First-principles data

crystal & space group & system & method & remark & result & lab value \\
\hline
VW4N5 & I4/m, #87 & at 4.5 GPa & DFT-LDA & doubtful & magnetic moment per atom 0.20 μ_B/atom & - \\
MnCrCdO4 & C2/c, #15 & - & PET-OMat-S (machine-learned potential) & - & volume per atom 12.2 A^3/atom & - \\
AlTlF4 & P4/mmm, #123 & - & GGA-PBEsol & - & volume per atom 14.0 A^3/atom & volume = 14.36 Å³/atom (diffraction) \\
Si3C & R3m, #160 & - & PET-OMAD-S (machine-learned potential) & - & volume per atom 14.5 A^3/atom & - \\
Si2CO6 & C2, #5 & at 8 GPa & HSE06@PBE & - & computed direct gap E_g,dir 9.123 eV & - \\
SnVSe4 & P2/m, #10 & - & r²SCAN+rVV10 & - & magnetic moment per atom 0.18 μ_B/atom & - \\
NiFeSr2O6 & P4/mmm, #123 & +1.12% shear strain between [001] and [100] & GGA-PBE & doubtful & magnetic moment per atom 0.38 μ_B/atom & unstrained SrFe0.5Ni0.5O3 (alloy, Pm-3m): saturation moment per atom = 0.36 μB (5 K, SQUID magnetometry) \\
CuC2N2Te2 & C2/m, #12 & - & r²SCAN+rVV10 & doubtful: it includes the strain energy of another functional's geometry & ΔH_f 0.43 eV/atom & - \\
PtTe2 & Pa-3, #205 & - & r2SCAN meta-GGA & doubtful & longitudinal wave velocity of the polycrystalline aggregate 3.744 km/s; transverse sound velocity v_t of the polycrystalline aggregate 1.808 km/s; Debye temperature from elastic constants 208.3 K & - \\
Nb3Mo3NiAl & Pmm2 & - & PET-OMat-S (machine-learned potential) & - & ΔH_f -0.11 eV/atom & - \\
SiC & P3m1, #156 & - & GGA-PBEsol & - & a-axis length 3.080 Å; c 12.60 Å; density 3.216 g cm⁻³; average distance from each atom to its closest neighbor 1.886 Å; smallest first-neighbour distance of carbon 1.885 Å; longest C–X distance (X = first-shell neighbor) 1.895 Å & SiC (phase not stated): density = 3200 kg/m³ (filament) \\
HfSnO4 & Cmmm & -1.5% uniaxial strain along [010], other dimensions held & GGA-PBE & - & computed band gap 2.22 eV & - \\
SnGeO4 & I-4m2, #119 & +1.2% uniaxial strain along [001] & GGA-PBE & without LO-TO splitting & maximum zone-center phonon frequency (no LO-TO splitting) 757 cm-1 & - \\
FeO & Fm-3m & +0.8% biaxial strain in the (111) plane & r2SCAN meta-GGA & - & magnetic moment per atom 2.00 μ_B/atom & - \\
SnVAs2Cl2 & P2/m, #10 & at 2 GPa & r2SCAN meta-GGA & - & computed band gap 0.00 eV & - \\
Ru6MoW & P-6m2, #187 & - & GGA-PBE & - & volume per atom 14.3 A^3/atom & - \\
InB3As4 & P-43m, #215 & - & GGA-PBEsol & - & density 5.472 g cm⁻³; average distance from each atom to its closest neighbor 2.197 Å; a-axis length 5.138 Å; average of the 3 shortest interatomic distances from the As site 2.162 Å & - \\
FeTe & Cmme, #67 & - & rev-vdW-DF2 & - & volume per atom 21.8 A^3/atom & FeTe (P63/mmc): volume = 17.67 Å³/atom (diffraction) \\
Sb4Se2STe3 & Cm, #8 & +4.5% biaxial strain in the (010) plane & GGA-PBEsol & doubtful: the average over energy may be far from the value at the Fermi level itself, and can even change the other way & N(E) within ~0.2 eV of E_F 0.168 states/eV per atom & - \\
NbVNa2O6 & Fm-3m, #225 & - & GGA-PBEsol & - & lowest ω_opt(Γ) (< 0 if imaginary) -318.3 cm-1; linear birefringence (e-ray index minus o-ray index) 0.000 & - \\
Ba8P4OH2 & I4/mmm & - & MACE-MPA-0 (machine-learned potential) & - & volume per atom 30.2 A^3/atom & - \\
Ir7Mn5B3 & P2/m, #10 & - & GGA-PBE & - & a-axis length 11.22 Å; unit-cell parameter b 2.856 Å; c 11.85 Å; lattice parameter β (conventional cell) 90.10 ° & - \\
Zn5Mg3O8 & P3m1, #156 & P3m1 order with 38% unlike pairs & HSE06 hybrid DFT & - & computed band gap 3.16 eV & - \\
GaIn2AsSb2 & C2, #5 & - & vdW-DF-cx & - & N(E) within ~0.4 eV of E_F 0.476 states/eV per atom & - \\
InAs & P4/nmm, #129 & - & DFT-LDA & doubtful & avg. Fermi velocity v_F 5.148 10⁵ m/s & - \\
Zn3Mg2O5 & R3m, #160 & - & MACE-MPA-0 (machine-learned potential) & - & ΔH_f -2.04 eV/atom & - \\
NbPO5 & Cc, #9 & - & optB88-vdW & doubtful: the cell's symmetry or starting geometry may have kept it from a lower structure & m_e* 1.56 mₑ & - \\
cubic BaZrO3 & Pm-3m & +1% biaxial strain in the (110) plane & GGA-PBEsol & - & strain energy per atom 2.658 meV atom⁻¹; mean in-plane stress σ_∥ (positive = tensile) 3.076 GPa & - \\
CaBaH4 & Pmn21, #31 & - & r2SCAN meta-GGA & - & reciprocal of the direction-averaged inverse hole effective mass 1.352 mₑ & - \\
HfNBr & - & two-dimensional (2D) nanosheet & HSE06@PBE & - & E_vac − E_CBM 3.82 eV & - \\
Cr4AlCuS8 & F-43m, #216 & +1% biaxial strain in the (111) plane & MACE-MPA-0 (machine-learned potential) & - & strain energy per atom 1.820 meV atom⁻¹; mean in-plane stress σ_∥ (positive = tensile) 1.638 GPa & - \\
Ru4LaP12 & Im-3, #204 & +0.5% uniaxial strain along [001] & GGA-PBEsol & - & volume per atom 15.3 A^3/atom & - \\